First-principles data

At the DFT-LDA level, a (100) slab of MoGeSi (space group Pmn2₁) (5.1-Å-thick slab) shows a mean density of states in a window of roughly ±0.2 eV centred on EF of 0.641 states/eV per atom. According to DFT (PBE), a (001) slab of Si (elemental silicon) (13.7 Å layer with hydrogen surface passivation) has a slab thickness between the outermost non-H nuclei of 12.26 angstrom and a minimum interatomic distance excluding H atoms of 2.356 angstrom. According to r2SCAN meta-GGA, the (11-20) surface of Zn2SSe (space group P3m1) (5.9 Å film) has an ionisation energy of 6.35 eV. At the HSEsol level, ScInN2 (space group P4/mmm) shows a calculated energy gap of 1.64 eV. According to rev-vdW-DF2, ZrSe3 (space group P21/m) has a volume of 23.8 Å3/atom. Experimentally, it has a volume of 23.89 Å³/atom (diffraction). According to HSE06@PBE, a (101̄0) slab of 2H-aluminum monophosphide (13.3-Å-thick slab) has a calculated min. direct gap of 2.709 eV. As measured, bulk AlP (F-43m) has a smallest direct gap of 3.55 eV (300 K). At the HSE06@PBE level, a (100) slab of Pb₃SSeTe (space group I4mm) (8.7-Å-thick slab) shows a calculated energy gap of 1.16 eV. At the DFT (PBE) level, a neutral Li vacancy (next to 3 Fe, 4 Li, 1 Mo and 5 P) in Li4MoFe3P4 (space group Amm2) (24-atom cell) shows a mean density of states in a window of roughly ±0.4 eV centred on EF of 0.535 states/eV per atom, a spin polarisation near the Fermi level of -34.79 %, a cell spin magnetic moment of 6.357 μ_B and a max. atomic spin moment ms of 1.477 μ_B. At the r2SCAN meta-GGA level, a substitutional Ag impurity at the In site (Ag_In) in Sr₂Pd₂In (space group P1̄) (1 out of 6) shows a mean density of states in a window of roughly ±0.4 eV centred on EF of 0.440 states/eV per atom. According to DFT-LDA, a (100) slab of AgCuAl (space group Imm2) (9.1-Å-thick slab) has a calculated energy gap of 0.00 eV. According to DFT (PBE), a substitutional Bi impurity at the Te site (Bi_Te) (site 1 of 3) in ordered W₀.₅Mo₀.₅S₀.₅Te₁.₅ (space group P3m1) (1 out of 12) (remark: doubtful: the moment doesn't fit the electron count, so bands are partly filled on this k-mesh) has a cell spin magnetic moment of 0.546 μ_B and a max. atomic spin moment ms of 0.092 μ_B. At the MACE-MPA-0 (machine-learned potential) level, the (11-20) surface of PtCoO2 (space group R-3m) (8.4 Å film) shows a surface energy γ of 0.98 J/m^2. According to HSE06 hybrid DFT, a sheet of ordered InSbTe₀.₅Se₂.₅ (remark: doubtful) has an E_vac − E_CBM of 4.83 eV. According to SevenNet-l3i5 (machine-learned potential), a substitutional Bi impurity at the Sn site (Bi_Sn) in half-Heusler ScAuSn (space group F4̄3m) (1 out of 8) has a substitution energy of 0.34 eV. According to PBE+D3(BJ), Si₂CO₂ (space group I4̄m2) has a mean clamped-ion dielectric constant of 3.863, a n∞ (orientational average) of 1.966 and a refractive index difference ne − no of -0.244. At the DFT (PBE) level, the (001) surface of rock-salt SnP (space group Fm-3m) (11.2 Å film) (remark: doubtful) shows a surface energy γ of 0.43 J/m^2.